Simulation summary

tetragonal BaZn$_{4}$SiP$_{2}$ (P4/mmm, tetragonal); r2SCAN; crystallographic density D$_{x}$: 5.19 g cm⁻³; cohesive energy of the solid: 2.87 eV atom⁻¹; total DOS at the Fermi energy: 0.124 per eV per atom
hexagonal CsRbPd$_{2}$F$_{6}$ (P6$_{3}$/mmc, hexagonal); r2SCAN+rVV10; magnetic moment: 0.00 μ_B/atom
Al(OH)F2 (C2/c); r2SCAN; ΔE$_{f}$: -2.94 eV atom⁻¹
monoclinic Ti$_{2}$O$_{2}$(BO$_{3}$) (C2/c, monoclinic); PBE; maximum local magnetic moment: 0.35 Bohr magnetons; magnetization: 0.15 T; absolute DOS spin polarization at E$_{F}$: 100 %; lowest energy among non-FM spin configurations, referenced to FM: 1 meV per magnetic atom
tetragonal Mn$_{2}$NiHg$_{2}$ (I4/mmm, tetragonal); r2SCAN; shear modulus: 13 GPa; Young's modulus of elasticity: 37.1 GPa
BiHf2TaO8 (P1); r2SCAN; magnetic moment: 0.00 μ_B/atom
TiAl3-type VPd$_{3}$; r2SCAN; crystallographic density D$_{x}$: 10.60 g cm⁻³; signed distance to the hull of all other phases (positive above): -9 meV/atom; cohesive energy of the solid: 4.52 eV atom⁻¹; total DOS at the Fermi energy: 0.72 per eV per atom
rhombohedral FeF$_{3}$ (R32, rhombohedral); r2SCAN+U; cell volume per atom: 14.5 Å³/atom; vs experimental value: FeF3 (R-3c): volume 12.98 Å³/atom (diffraction)
double perovskite Sr$_{2}$YbRuO$_{6}$; r2SCAN; crystallographic density D$_{x}$: 6.76 g cm⁻³; signed distance to the hull of all other phases (positive above): -37 meV/atom; cohesive energy of the solid: 5.54 eV atom⁻¹
MnOF3 (P42/mnm); r2SCAN+rVV10; crystallographic density D$_{x}$: 3.77 g cm⁻³; cohesive energy of the solid: 3.81 eV atom⁻¹; total DOS at the Fermi energy: 0.159 per eV per atom
Cs2NaMn3F12 (C2/m); PBE; maximum local magnetic moment: 3.14 Bohr magnetons; magnetization: 0.43 T; lowest energy among non-FM spin configurations, referenced to FM: 5 meV per magnetic atom
trigonal TlFe(SeO$_{4}$)$_{2}$ (P321, trigonal); r2SCAN; crystallographic density D$_{x}$: 4.79 g cm⁻³; cohesive energy of the solid: 3.78 eV atom⁻¹
trigonal Cd$_{3}$AsAt$_{3}$ (P3m1, trigonal); r2SCAN+rVV10; ΔE$_{f}$: -0.36 eV atom⁻¹
GdNi5 (P6/mmm); r2SCAN; magnetic moment: 0.87 μ_B/atom; vs experimental value: saturation moment per atom 1.02 μB (CaCu5 type, 1.4 K)
tetragonal Li$_{2}$BeCl$_{4}$ (I-42m, tetragonal); r2SCANh; calculated bandgap energy: 7.65 eV
CsYMo2O8 (P-3m1); HSE06; calculated minimum direct energy gap: 5.70 eV; crystallographic density D$_{x}$: 3.42 g cm⁻³; signed distance to the hull of all other phases (positive above): -48 meV/atom
hexagonal Cs$_{3}$Co$_{4}$O$_{12}$ (P-6m2, hexagonal); r2SCAN; cell volume per atom: 17.4 Å³/atom
Mn2Hf2Ta3O13 (C2/m); PBE; ΔE$_{f}$: -2.68 eV atom⁻¹
triclinic YCu$_{5}$S$_{4}$ (P-1, triclinic), treated as non-magnetic; PBE; crystallographic density D$_{x}$: 5.16 g cm⁻³; cohesive energy of the solid: 4.03 eV atom⁻¹
rhombohedral SrSnN$_{2}$ (R-3m, rhombohedral); HSE06; cell volume per atom: 14.2 Å³/atom
cubic GaCr$_{4}$Se$_{8}$ (F-43m, cubic); PBE; maximum local magnetic moment: 2.68 Bohr magnetons; magnetization: 0.45 T; absolute DOS spin polarization at E$_{F}$: 98 %; lowest energy among non-FM spin configurations, referenced to FM: 24 meV per magnetic atom
orthorhombic Li$_{2}$HfS$_{3}$ (Immm, orthorhombic); rev-vdW-DF2; signed distance to the hull of all other phases (positive above): 26 meV/atom
Cs4BeP2 (C2/m); HSE06; calculated minimum direct energy gap: 2.39 eV
monoclinic Sr$_{3}$Lu$_{4}$O$_{9}$ (C2/m, monoclinic); r2SCANh; cell volume per atom: 14.4 Å³/atom